Computed values

[DFT (r2SCAN)] Ba3 O9 Sn2 Ta1 (P4/mmm, tetragonal): density of states within about 0.4 eV of the Fermi level = 0.104 states/eV per atom
[BEEF-vdW] Al1 Mo1 Ni6 (P4/mmm, tetragonal), neutral molybdenum on the aluminum site, vs. pure elements, 32 atoms/cell (remark: doubtful: it includes the strain energy of another functional's geometry): formation energy = 2.98 eV
[DFT (r2SCAN)] C1 N1 S2 Y4 (P-3m1, trigonal), neutral carbon on the sulfur site, vs. pure elements, 32 atoms/cell (remark: doubtful): formation energy = 4.99 eV
[hybrid DFT (HSE06)] Cu2 Te3 Ti1, iodine-for-tellurium substitution (next to 3 Cu and 2 Ti) in a sheet, with 8.33% iodine (remark: doubtful): work function = 4.12 eV
[HLE17] Ag5 Al1 La6, (010) slab, ~8 Å thick ({110} of the parent cubic lattice), outermost Ag replaced by Zn (remark: doubtful): density of states within about 0.2 eV of the Fermi level = 1.935 states/eV per atom
[DFT (r2SCAN)] Nb2 Pd9 Sb1 (P4/mmm, tetragonal), manganese-for-niobium substitution, 1 of 4 replaced: lattice constant a = 3.961 Å, lattice constant c = 11.92 Å, mean distance from the doped site to its 12 nearest neighbours = 2.784 Å, change in volume per atom = -0.868 %
[DFT (r2SCAN)] Au1 V1 (P21/m, monoclinic), (100)-oriented surface, film thickness 5.5 Å: calculated band gap = 0.00 eV
[DFT (r2SCAN)] MnPdPt4 (C2/m) (remark: not the ground state): mean distance from Pt to its 12 nearest neighbours = 2.775 Å, mean distance from Pd to its 12 nearest neighbours = 2.772 Å
[r2SCAN+D3(BJ)-ATM] Mo3 Ta1 W2 (P4/mmm, tetragonal), neutral tungsten vacancy, vs. pure elements, 24 atoms/cell (remark: doubtful): formation energy = 4.28 eV
[MACE-MPA-0 (machine-learned potential)] MnFe2Pt (I4/mmm), (100) surface, 5.4 Å film (remark: not the ground state): surface energy = 2.14 J/m²
[HISS] Co5 Ru2, (0001) slab, ~14 Å thick ({111} of the parent cubic lattice), outermost Ru replaced by Fe: calculated band gap = 0.00 eV
[DFT-PBEsol] La1 Ni1 P1 (P63/mmc, hexagonal), palladium-for-nickel substitution, 1 of 12 replaced: density of states within about 0.4 eV of the Fermi level = 0.568 states/eV per atom
[WC] La1 Pd1 (Pnma, orthorhombic): density of states within about 0.4 eV of the Fermi level = 0.766 states/eV per atom
[r2SCAN+rVV10] Fe3Ge (Fm-3m): net magnetic moment = 1.78 μB per atom [measured: saturation moment per atom 1.323 μB (saturation magnetisation)]
[hybrid DFT (HSE06)] Sc2MnGe2 (P4/mbm), Cu substituting for Mn, 1 in 6 (remark: not the ground state): substitution energy = 0.26 eV
[DFT-PBEsol] Cd1 Se2 Te3 Zn4 (R3m, rhombohedral), (11-20)-oriented surface, film thickness 6.3 Å: electron affinity = 3.73 eV
[HISS] ordered Mg0.5Zn0.5La2 (P4/mmm, tetragonal), calcium-for-magnesium substitution, 1 of 4 replaced: density of states within about 0.4 eV of the Fermi level = 1.008 states/eV per atom
[HSEsol] Mg2CdSe2Te (Cmc21), (100) surface, 19.6 Å film: ionization potential = 6.43 eV
[r2SCAN+SOC] Cu1 In1 Sn2 (P4/mmm, tetragonal), (110)-oriented surface, film thickness 9.1 Å: work function = 4.06 eV
[TASK] rock-salt indium nitride (Fm-3m, cubic): calculated widest gap near the Fermi level = 0.859 eV, calculated gap between filled and empty levels = 0.859 eV [measured: InN (P63mc): band gap 0.69 eV]
[r2SCAN+SOC] Au4 Cu4 Ge1 (I4/mmm, tetragonal), (001)-oriented surface, film thickness 7.5 Å (remark: doubtful): density of states within about 0.2 eV of the Fermi level = 0.298 states/eV per atom
[DFT (r2SCAN)] ScGe2 (scandium digermanide) (Cmcm, orthorhombic): lattice constant a = 3.860 Å, lattice constant b = 15.08 Å, lattice constant c = 3.789 Å, density = 5.727 g/cm³, mean distance to the nearest neighbour = 2.678 Å, shortest distance between two atoms = 2.533 Å
[MACE-MPA-0+D3(BJ) (machine-learned potential)] Mo1 S3 Se1 W1 (Pm, monoclinic): volume = 18.4 Å³ per atom
[WC] Al2 Cr1 Mn1, (110) slab, ~10 Å thick, outermost Al replaced by In (remark: doubtful): work function = 3.78 eV
[vdW-DF2] BaPbSn2O6 (Pmm2), La substituting for Ba, 1 in 4 (remark: doubtful: it includes the strain energy of another functional's geometry): substitution energy = -2.10 eV
[DFT (r2SCAN)] Cd1 Te3 Zn2 (Cmc21, orthorhombic): hole mass (harmonic mean over directions) = 0.268 m_e
[DFT (r2SCAN)] CdHgC4N4S4 (P1): lattice constant a = 4.240 Å, lattice constant b = 8.489 Å, lattice constant c = 8.489 Å
[DFT-PBEsol] Al2 Ir1 (P31m, trigonal): density of states within about 0.4 eV of the Fermi level = 0.256 states/eV per atom
[DFT (r2SCAN)] Nb6 Pd1 V1 (I4/mmm, tetragonal), (100)-oriented surface, film thickness 9.1 Å: work function = 4.36 eV
[hybrid DFT (HSE06)] Ge1 Hf2 Ni1 Si1 (C2/m, monoclinic), (010)-oriented surface, film thickness 7.7 Å (remark: doubtful: it includes the strain energy of another functional's geometry): surface energy = 2.43 J/m²
[PET-OMAD-S (machine-learned potential)] Ir4Pb3Ge (Pmm2): formation energy = 0.20 eV per atom
[hybrid DFT (HSE06)] KSrBr3 (R-3), Se substituting for Br, 16.7% Se (remark: doubtful): largest spin moment on one atom = 0.776 μB